Calculated properties

With PET-OMAD-S+D3(BJ) (machine-learned potential), we obtain for Mg$_{2}$Al$_{2}$Te$_{4}$Se [#164] (uniaxially strained by +0.5% along [1-100]) an energy relative to the unstrained cell of 0.091 meV/atom and a uniaxial stress, positive in tension of 0.252 GPa. With r²SCAN, we obtain for InGa3P2Sb2 [P-4m2] a lattice constant a of 4.176 Å, a lattice constant c of 11.81 Å, a density of 5.072 g/cm³ and a mean distance to the nearest neighbour of 2.522 Å. With PBEsol, we obtain for Sr3Bi2 [P-3m1] a calculated smallest direct gap of 0.191 eV. Calculations on Cu3VS3Se [R3m] (+1.5% uniaxial strain along [11-20]) with B3LYP yield a calculated band gap of 2.23 eV. Calculations on zinc-blende ZnSe with HSE06 (remark: without LO-TO splitting) yield a top optical phonon of 202 cm-1. When it is measured, the highest zone-centre phonon is 205 cm⁻¹ (zinc blende, powder, 300 K, Raman scattering). With vdW-DF, we obtain for manganese nitride (Mn$_{2}$N) [#194] (ε$_{biax}$ = +3.6% in the (0001) plane) a density of states within about 0.2 eV of the Fermi level of 0.910 states/eV per atom, an energy relative to the unstrained cell of 36.83 meV/atom and a mean in-plane stress, positive in tension of 16.97 GPa. Calculations on Sc$_{2}$SbBi [#194] (under 1.5 GPa pressure) with HSE06 yield a calculated band gap of 0.00 eV. With rVV10, we obtain for Bi2Te3-type In$_{2}$Te$_{3}$ [#166] (uniaxially strained by +1.5% along [11-20]) (remark: without LO-TO splitting) a top optical phonon of 131 cm-1. With HISS+SOC, we obtain for ScHfAu$_{2}$ intermetallic [#225] a calculated band gap of 0.00 eV. Calculations on Ga$_{2}$NP [#160] (ε$_{biax}$ = -1.5% in the (0001) plane) with HISS yield a volume of 14.9 Å³/atom. Calculations on ordered Mg$_{0.5}$Cd$_{0.25}$Zn$_{0.25}$O [#47] with vdW-DF-cx yield a lowest optical phonon at the zone centre (negative if imaginary) of 123.8 cm⁻¹. Calculations on Co$_{2}$MnFe intermetallic [#123] with PBEsol+SOC yield a density of states within about 0.4 eV of the Fermi level of 0.677 states/eV per atom, a largest spin moment on one atom of 2.914 μB and a largest orbital moment on one atom, in size of 0.063 μB. With BLYP, we obtain for low-pressure Mg$_{3}$BN$_{3}$ (uniaxially strained by +3% along [1-100]) a calculated band gap of 1.32 eV. Calculations on YZrCu$_{2}$Ga$_{2}$ intermetallic [#187] with r²SCAN yield an energy of formation of -0.55 eV/atom. Calculations on Nb$_{4}$V$_{2}$Cu$_{3}$Au intermetallic [#38] with PBEsol (remark: doubtful: it relaxed to a cell whose proportions differ from the given one's by over 8%) yield a calculated band gap of 0.00 eV. With r²SCAN+rVV10, we obtain for ZrHf2SSe5 [P3m1] (remark: doubtful: it includes the strain energy of another functional's geometry) an energy of formation of -1.61 eV/atom.